crystal	space group	system	functional	remark	result	measured
ZrTiO4	P2/c	-1% biaxial strain in the (010) plane	GGA-PBEsol	doubtful	directionally averaged hole effective mass (harmonic mean) 1.564 mₑ	-
4H-SiC	P63mc	-0.5% biaxial strain in the (0001) plane	GGA-PBEsol	-	strain energy per atom 1.002 meV per atom; average of the two in-plane principal stresses (tension taken as positive) -3.053 GPa	-
ordered Hf₀.₂₅Zr₀.₇₅N	Cmmm, no. 65	+1.6% equibiaxial strain in (010)	GGA-PBEsol	-	volume 12.0 Å³ per atom	-
VC	P6₃/mmc, no. 194	initialized in the NiAs-type phase	LDA	-	density ρ 5.848 g/cm3; average nearest-neighbor distance ⟨dNN⟩ 2.078 Å; a 2.857 Å; c 5.059 Å; d_min(V–any atom) 2.078 Å	VC (face-centred cubic, Fm-3m): density = 5.77 g/cm³
GeSb	Fm3̄m, no. 225	+2% equibiaxial strain in (001)	GGA-PBE	doubtful	density of states at the Fermi level 0.554 states/eV per atom	-
In₆P₃As₂Sb	P1, no. 1	-	MACE-MPA-0+D3(BJ) (machine-learned potential)	without LO-TO splitting	maximum zone-center phonon frequency (no LO-TO splitting) 323 cm⁻¹	-
Ti4CN3	Cmmm	+2% biaxial strain in the (001) plane, other dimensions held	GFN1-xTB (tight binding)	-	strain energy per atom 13.74 meV per atom; average of the two in-plane principal stresses (tension taken as positive) 10.29 GPa	-
rock-salt TiC	Fm-3m	-	GGA-PBEsol	-	volume 9.9 Å³ per atom	volume = 10.13 Å³/atom (diffraction)